First-principles data

crystal & symmetry & system & method & remark & result & observed \\
\hline
C2 Ge1 Si2 & R3m & - & LDA & - & volume 12.1 Å³ per atom & - \\
Cd1 Pb1 Te2 & P3m1 & - & mBJ & - & computed smallest direct gap 1.987 eV & - \\
2H-tungsten diselenide & - & at 4 GPa & LDA & without LO-TO splitting & top optical phonon 314 cm⁻¹ & WSe2 (P63/mmc) at ambient pressure: highest zone-centre phonon = 310 cm⁻¹ (resonant Raman scattering) \\
Ge1 Hf1 Si1 Zr1 & Pm & - & TPSS & - & density of states within about 0.4 eV of the Fermi level 0.344 states/eV per atom & - \\
K1 La1 O6 Ti1 Zr1 & P2/m & at 6 GPa & PBE & - & longest distance from Zr to its first shell of neighbours 2.097 Å; change in volume -3.447 % & - \\
Hf1 O6 Pb2 Zr1 & P4/mmm & on the lattice of Pb2ZrTiO6 & PBEsol & - & mean electron mass 0.25 electron masses & - \\
TaNb2C3 & P2/m & - & PBE & doubtful: it includes the strain energy of another functional's geometry & energy of formation -0.64 eV per atom & - \\
Hf1 O8 Ti1 Zr2 & Amm2 & - & mBJ & - & computed smallest direct gap 3.717 eV & - \\
C4 Ge2 Si5 Sn1 & P3m1 & +3% biaxial strain in the (10-10) plane, other dimensions held & PET-MAD-S 1.6 (machine-learned potential) & - & energy relative to the unstrained cell 25.36 meV/atom; mean in-plane stress, positive in tension 8.745 GPa & - \\
Mg1 Te2 Zn1 & R3m & - & PBEsol & - & energy of formation -0.59 eV per atom & - \\
C2 Mo1 V1 & P4/mmm & +2.25% biaxial strain in the (110) plane & PBE & - & density of states within about 0.2 eV of the Fermi level 0.613 states/eV per atom; mean Fermi velocity 4.968 10⁵ m/s; energy relative to the unstrained cell 20.87 meV/atom; mean in-plane stress, positive in tension 14.48 GPa & - \\
copper monotelluride (CuTe) & P6$_{3}$/mmc & - & r²SCAN & - & volume 24.9 Å³ per atom & CuTe (Pmmn): volume = 21.37 Å³/atom (diffraction) \\
Fe1 O3 Sc1 & R$\bar{3}$ & - & SevenNet-0 (machine-learned potential) & - & bulk modulus 170 GPa & - \\
InCuSn2 & Pmma & - & RPBE & - & energy of formation 0.11 eV per atom & - \\
Mn1 Ni3 & Pm$\bar{3}$m & +1.6% biaxial strain in the (110) plane & PBE & - & density of states at the Fermi level 1.125 states/eV per atom; mean Fermi velocity 2.431 10⁵ m/s; spin polarisation near the Fermi level 6.55 %; largest spin moment on one atom 3.002 μB & unstrained Mn1 Ni3 (Pm-3m): ordered moment = 3.2 μB (for Mn, ordered alloy) \\
I6 Li1 Rb2 Sb1 & Fm$\bar{3}$m & - & LDA & - & mean electron mass 0.32 electron masses & - \\
Ca2LaRuO6 & R-3 & - & AM05 & doubtful: it includes the strain energy of another functional's geometry & energy of formation -2.43 eV per atom & - \\
Cd5Se4Te & I-4m2 & - & PBEsol & - & volume 29.4 Å³ per atom & - \\
B1 In1 N2 & P3m1 & - & PBE+SOC & - & mean electron mass 0.18 electron masses & - \\
Au1 In2 Sb3 & Imm2 & - & r²SCAN & without LO-TO splitting & top optical phonon 166 cm⁻¹ & - \\
Cd2 Mn1 O4 & Fmmm & at 5 GPa & PBEsol & - & net moment 0.00 μB per atom & - \\
Al1 N3 Ti2 V2 & P6$_{3}$mc & at 12 GPa & PBE & - & change in volume -5.044 % & - \\
MgSiO3 & C2/m & -1.5% biaxial strain in the (100) plane & PBE0@PBE & - & computed band gap 7.68 eV & unstrained MgSiO3 (enstatite, Pbca): band gap = 8.8 eV (300 K, normal-incidence specular reflectance) \\
Al3 As7 Ga2 In2 & I$\bar{4}$m2 & - & PBE & - & volume 25.7 Å³ per atom & - \\